Computed values

Crystal & Symmetry & Functional & Remark & Incompressibility [GPa] & experiment \\
\hline
AlLaSeS & Pm & PET-MAD-S 1.6+D3(BJ) (machine-learned potential) & - & 59 & - \\
TiPbO3 & P21/m & PBEsol & - & 49 & TiPbO3 (tetragonal perovskite, P4mm): bulk modulus 82.4 GPa (powder, 298 K, Birch-Murnaghan fit, K0' fixed at 4, diamond-anvil X-ray diffraction) \\
SnCs2Sb2 & Ibam & PBEsol & - & 14 & - \\
K2PbI4 & C2/m & MACE-MPA-0 (machine-learned potential) & - & 12 & - \\
Ta3TiC2P2 & P3m1 & MACE-MPA-0 (machine-learned potential) & - & 250 & - \\
LiAsCO & Cmcm & rVV10 & - & 24 & - \\
MoMn5 & C2/m & PBEsol & - & 253 & - \\
Ir2CoGa & P4/mmm & r2SCAN & not the ground state; doubtful & 249 & - \\
D022 Al3Ti & - & PET-OMAD-S (machine-learned potential) & - & 100 & bulk modulus 97 GPa (ultrasonic pulse echo) \\
PtK4P2S8 & P-1 & PBEsol & - & 15 & - \\
ZnBeMg2Se4 & I-42m & PET-MAD-S 1.6+D3(BJ) (machine-learned potential) & - & 58 & - \\
Mo3Nb & Immm & PET-MAD-S 1.6 (machine-learned potential) & - & 170 & - \\
Fe9Ge & C2/m & PBEsol & - & 188 & - \\
LiAgS & F-43m & HSEsol & - & 60 & - \\
HfTiNbAu & P4mm & PBEsol & - & 151 & - \\
Cs3SbTe3 & R3m & MACE-MPA-0 (machine-learned potential) & - & 5 & - \\
BiLi2SbTe4 & P2/m & PBEsol & - & 35 & - \\
CsLiZnO2 & I-4m2 & PBEsol & - & 56 & - \\
ZnB2O4 & C2/c & PBEsol+U & - & 162 & - \\
ordered Cs0.5Rb0.5I0.75Br0.25 & Cm & PBEsol & - & 11 & - \\
CuBS2 & I-42d & PBEsol & - & 128 & - \\
VBaPO6 & P312 & PBEsol & - & 123 & - \\
ZnCdSnO3 & P-3m1 & SevenNet-l3i5 (machine-learned potential) & - & 128 & - \\
Au2Pd2Mo & P-3m1 & SevenNet-l3i5 (machine-learned potential) & - & 139 & - \\